Computed values

CaGeSn (26.7% Sn) (space group Cmcm, #63), random-alloy phase by DFT (r2SCAN) => formation energy from the elements -0.7 eV atom⁻¹
Sr<sub>2</sub>Mo<sub>0.25</sub>Fe<sub>0.75</sub>O<sub>4</sub> (space group Immm, #71), random-alloy phase by r2SCAN+U => formation energy from the elements -2.6 eV atom⁻¹
Ca<sub>2</sub>Cu<sub>2</sub>Ge<sub>2</sub>La (space group R-3m, #166) by r2SCAN+rVV10 => formation energy from the elements -0.6 eV atom⁻¹
CuIn<sub>0.75</sub>Al<sub>0.25</sub>Te<sub>2</sub> (space group I-42d, #122), random-alloy phase by r2SCAN+rVV10 => formation energy from the elements -0.3 eV atom⁻¹
CrS<sub>6</sub>Ta<sub>2</sub> (space group C2/m, #12) by r2SCAN+rVV10 => formation energy from the elements -1.1 eV atom⁻¹
Zr0.5Sc0.5Ge2 (space group Cmcm), random alloy by DFT (r2SCAN) => formation energy from the elements -0.6 eV atom⁻¹
NiRhSr<sub>6</sub> (space group C2/m, #12) by r2SCAN+rVV10 => formation energy from the elements 0.0 eV atom⁻¹
C9H6N3O7Tb (space group P-1) by r2SCAN+rVV10 => formation energy from the elements -0.8 eV atom⁻¹
Br<sub>6</sub>CrIr (space group C2, #5) by r2SCAN+U+rVV10 => formation energy from the elements -0.7 eV atom⁻¹
orthorhombic PdS<sub>2</sub> by r2SCAN+rVV10 => formation energy from the elements -0.3 eV atom⁻¹ [expt.: formation enthalpy = -78 kJ/mol (give or take 0.044, at 298 K)]
C<sub>13</sub>H<sub>12</sub>Cl<sub>2</sub>N<sub>4</sub>OPb (space group P-1, #2) by r2SCAN+rVV10 => formation energy from the elements -0.2 eV atom⁻¹
Sr<sub>2</sub>Mo<sub>0.75</sub>Ru<sub>0.25</sub>O<sub>4</sub> (space group I4/mmm, #139), random-alloy phase by r2SCAN+U (remark: One of its two starts of the spins gave no result, and may have been far lower, so its energies are only upper limits) => formation energy from the elements -2.7 eV atom⁻¹
CrO<sub>6</sub>RhSn (space group P4<sub>2</sub>nm, #102) by DFT (r2SCAN) => formation energy from the elements -1.6 eV atom⁻¹
Cu2MgSiSe3S (space group Pmn21), random alloy by DFT (r2SCAN) => formation energy from the elements -0.7 eV atom⁻¹
BiV<sub>0.25</sub>As<sub>0.75</sub>O<sub>4</sub> (space group I4<sub>1</sub>/a, #88), random-alloy phase by DFT (r2SCAN) => formation energy from the elements -1.6 eV atom⁻¹
Co<sub>0.5</sub>Sc<sub>0.5</sub>Pt<sub>3</sub> (space group Pm-3m, #221), random-alloy phase by DFT (r2SCAN) => formation energy from the elements -0.6 eV atom⁻¹
TiSe5 (space group Cmcm) by r2SCAN+rVV10 => formation energy from the elements -0.6 eV atom⁻¹
As2SO6 (space group P21212) by r2SCAN+rVV10 => formation energy from the elements -1.3 eV atom⁻¹ [expt.: As2SO6 (phase not stated): formation enthalpy = -1194.3 kJ/mol (298.15 K)]
HgMgTe (74.3% Hg) (space group F-43m, #216), random-alloy phase by r2SCAN+rVV10 => formation energy from the elements -0.4 eV atom⁻¹
Co<sub>3</sub>Sr<sub>2</sub> (space group P-3m1, #164) by r2SCAN+rVV10 => formation energy from the elements 0.1 eV atom⁻¹
N<sub>5</sub>TaY<sub>4</sub> (space group I4, #79) by DFT (r2SCAN) => formation energy from the elements -1.8 eV atom⁻¹
FeLaP (space group P4/nmm, #129) by r2SCAN+rVV10 => formation energy from the elements -0.9 eV atom⁻¹
Nb<sub>2</sub>O<sub>12</sub>P<sub>3</sub> (space group C2/c, #15) by DFT (r2SCAN) => formation energy from the elements -2.6 eV atom⁻¹
La<sub>0.75</sub>Y<sub>0.25</sub>ScO<sub>3</sub> (space group Pnma, #62), random-alloy phase by DFT (r2SCAN) => formation energy from the elements -3.8 eV atom⁻¹